Calculated properties

formula & space group & functional & remark & result & expt. \\
\hline
rock-salt ZrC & Fm-3m & the RPA on formation and cohesion (on r2SCAN's orbitals) & from hcp Zr & formation energy E$_f$ at the RPA level -1.00 eV/atom & formation enthalpy = -44.1 kcal/mol (298 K) \\
AlB2-type ScB$_2$ & - & the RPA on formation and cohesion (on r2SCAN's orbitals) & - & formation energy E$_f$ at the RPA level -0.88 eV/atom; RPA atomization energy per atom 5.92 eV/atom & formation enthalpy = -307 kJ/mol, or -1.061 eV/atom (AlB2 type, solution calorimetry) \\
ordered BeSiAs$_{0.5}$P$_{1.5}$ & C2 & the RPA on formation and cohesion (on r2SCAN's orbitals) & from grey As & formation energy E$_f$ at the RPA level -0.44 eV/atom & - \\
rock-salt NbC & Fm$\bar{3}$m & the RPA on formation and cohesion (on r2SCAN's orbitals) & - & formation energy E$_f$ at the RPA level -0.66 eV/atom; RPA atomization energy per atom 7.69 eV/atom & formation enthalpy = -138 kJ/mol (298 K), cohesive energy = 1570 kJ/mol, or 8.136 eV per atom (B1) \\
beta-Si$_3$N$_4$ & P6$_3$/m & the RPA on formation and cohesion (on r2SCAN's orbitals) & - & formation energy E$_f$ at the RPA level -1.198 eV/atom; RPA atomization energy per atom 5.84 eV/atom & formation enthalpy = -828 kJ/mol (powder, 298.15 K, fluorine combustion calorimetry); Si3N4 (hexagonal): cohesive energy = 5.93 eV per atom (atomization energy from thermochemical data at 298 K) \\
thortveitite-type Cd$_2$V$_2$O$_7$ & - & the RPA on formation and cohesion (on r2SCAN's orbitals) & - & formation energy E$_f$ at the RPA level -2.02 eV/atom & - \\
LiF & Fm-3m & the RPA on formation and cohesion (on r2SCAN's orbitals) & - & formation energy E$_f$ at the RPA level -3.161 eV/atom; RPA atomization energy per atom 4.24 eV/atom & formation enthalpy = -616.9 kJ/mol (298 K, NIST-JANAF thermochemical tables), cohesive energy = 202.11 kcal/mol, or 4.3821 eV per atom (single crystal, 0 K) \\
Zr2Si & I4/mcm & the RPA on formation and cohesion (on r2SCAN's orbitals) & from hcp Zr & formation energy E$_f$ at the RPA level -0.796 eV/atom & formation enthalpy = -50 kcal/mol (CuAl2 type, 298 K) \\
Ca$_2$Ir$_6$B & Fm$\bar{3}$m & the RPA on formation and cohesion (on r2SCAN's orbitals) & - & formation energy E$_f$ at the RPA level -0.201 eV/atom; RPA atomization energy per atom 6.00 eV/atom & - \\
ZnSnF$_6$ & R$\bar{3}$ & the RPA on formation and cohesion (on r2SCAN's orbitals) & from white Sn & formation energy E$_f$ at the RPA level -2.62 eV/atom & - \\
post-perovskite CaPtO$_3$ & - & the RPA on formation and cohesion (on r2SCAN's orbitals) & - & formation energy E$_f$ at the RPA level -1.75 eV/atom; RPA atomization energy per atom 4.65 eV/atom & - \\
Ca$_2$Ir$_2$Ge & Immm & the RPA on formation and cohesion (on r2SCAN's orbitals) & - & formation energy E$_f$ at the RPA level -0.53 eV/atom; RPA atomization energy per atom 4.83 eV/atom & - \\